First-principles data

HSEsol run on Zn₃Cd₂In₂S₈ in F222, orthorhombic, -3.6% biaxial (001) strain at constant perpendicular cell length finished: lowest optical phonon frequency at Γ (imaginary shown as negative) = 34.48 cm⁻¹
HSE06 run on Ti3NiPd2Ge3 in Amm2 finished: longitudinal wave velocity of the polycrystalline aggregate = 5.852 km s⁻¹, polycrystalline transverse sound velocity = 3.095 km s⁻¹, elastic-constant Debye temperature TD = 419.4 K
PBEsol run on PbSn in R3̄m, rhombohedral, -2% [11̄00] uniaxial strain finished: D(E) averaged from about 0.2 eV below to about 0.2 eV above EF = 0.187 states/eV per atom, energy difference ΔE with respect to the unstrained lattice = 1.742 meV/atom, stress along the uniaxial loading direction (positive for tension) = -0.749 GPa
r²SCAN+rVV10 run on W₂GeP in P4mm, tetragonal finished: formation energy per atom = -0.07 eV per atom
PET-OMAD-S (machine-learned potential) run on Ti2Sn3C5 in R3m finished: V/N = 14.6 Å3/atom
r2SCAN run on ordered InP₀.₂₅As₀.₅Sb₀.₂₅ in I4̄2m, tetragonal (remark: without LO-TO splitting) finished: maximum zone-center phonon frequency (no LO-TO splitting) = 307 cm⁻¹
SevenNet-l3i5 (machine-learned potential) run on Ba₄Hf₃PbO₁₂ in P4/mmm, tetragonal finished: V/N = 15.3 Å3/atom
r²SCAN+SOC run on YZrCu₂Sn₂ in P6̄m2, hexagonal finished: V/N = 20.3 Å3/atom
LDA run on Ce₂O₂Te in P3̄m1, trigonal finished: net magnetic moment μ = 0.36 μB/atom
r²SCAN+rVV10 run on Nb₃Se₂Te₄ in P3m1, trigonal, under 4 GPa finished: theoretical VBM–CBM gap = 0.00 eV
Stillinger-Weber (force field) run on Cd3HgZn2Te3Se3 in Cm finished: compression modulus = 53 GPa
r2SCAN run on InBiTa₂O₈ in P1̄, triclinic, biaxially strained by -1.6% in the (001) plane finished: V/N = 12.5 Å3/atom
PET-MAD-S 1.6 (machine-learned potential) run on Au₆AgPd in Cmmm, orthorhombic finished: formation energy per atom = -0.06 eV per atom
PBEsol run on ScRhZn₂Cd₂ in Imm2, orthorhombic finished: V/N = 16.5 Å3/atom
PBEsol+DMFT run on TaIrRhAl in R3m, rhombohedral finished: largest screened d-shell local moment in the paramagnetic phase = 0.088 μ_B, instantaneous d-shell moment (maximum over sites) = 1.121 μ_B, quasiparticle mass enhancement = 1.053
r²SCAN+rVV10 run on ordered GaTe₀.₂₅S₀.₇₅ in P3m1, trigonal finished: V/N = 23.6 Å3/atom
r2SCAN run on ordered Zn₀.₂₅Cd₀.₇₅Te in Pmm2, orthorhombic (remark: without LO-TO splitting) finished: maximum zone-center phonon frequency (no LO-TO splitting) = 169 cm⁻¹
r2SCAN run on Li2GaRhO4 in P2/m, on the lattice of Li2InRhO4 finished: mean clamped-ion dielectric constant = 4.775, directionally averaged long-wavelength refractive index = 2.185
PBEsol run on Al₆P₃AsSb₂ in P3m1, trigonal, -0.5% [0001] uniaxial strain (remark: without LO-TO splitting) finished: maximum zone-center phonon frequency (no LO-TO splitting) = 431 cm⁻¹
LDA run on B1 GaN, biaxially strained by -2% in the (111) plane (remark: doubtful: the pseudopotential, basis or grid may have caused an error; without LO-TO splitting) finished: maximum zone-center phonon frequency (no LO-TO splitting) = 360 cm⁻¹; vs measured: unstrained GaN (F-43m): highest zone-centre phonon 552 cm⁻¹
HSE06 run on TaVGe in P6̄2m, hexagonal finished: net magnetic moment μ = 0.45 μB/atom
HSE06 run on WAs₂ in P6₄22, hexagonal, in the unit cell of TaAs₂ (remark: doubtful) finished: D(E) averaged from about 0.2 eV below to about 0.2 eV above EF = 0.500 states/eV per atom
rVV10 run on Bi₃SbTe₆ in Cm, monoclinic finished: formation energy per atom = -0.19 eV per atom
r²SCAN+D3(BJ) run on PtS₂Cl₂ in C2/m, monoclinic, +1.6% [010] uniaxial strain finished: theoretical Eg^dir = 0.867 eV
PET-OMat-S+D3(BJ) (machine-learned potential) run on Al8As7Sb in P-4m2 (remark: without LO-TO splitting) finished: maximum zone-center phonon frequency (no LO-TO splitting) = 389 cm⁻¹
PET-OMAD-S (machine-learned potential) run on ordered TiTa₀.₅Nb₀.₅Cu₄ in C2/m, monoclinic (remark: without LO-TO splitting) finished: maximum zone-center phonon frequency (no LO-TO splitting) = 304 cm⁻¹
MACE-MPA-0 (machine-learned potential) run on NiMgZn₅ in P4/mmm, tetragonal finished: compression modulus = 60 GPa
PBEsol run on La₃ScS₄ in Cmmm, orthorhombic, in the unit cell of La₃YS₄ finished: D(E) averaged from about 0.2 eV below to about 0.2 eV above EF = 0.558 states/eV per atom
optB88-vdW run on Ta₂PtGa₃ in R3̄m, rhombohedral (remark: doubtful: it includes the strain energy of another functional's geometry) finished: formation energy per atom = -0.27 eV per atom
r2SCAN run on CaTaN₂ in R3̄m, rhombohedral finished: D(E) averaged from about 0.2 eV below to about 0.2 eV above EF = 0.318 states/eV per atom, average Fermi velocity = 5.987 10⁵ m/s
PET-OMat-S+D3(BJ) (machine-learned potential) run on wolframite-type ScTaO₄, -1% [100] uniaxial strain finished: V/N = 11.7 Å3/atom
PBEsol run on ordered Ca₃Al₁.₅Ga₀.₅As₄ in P1, triclinic finished: compression modulus = 53 GPa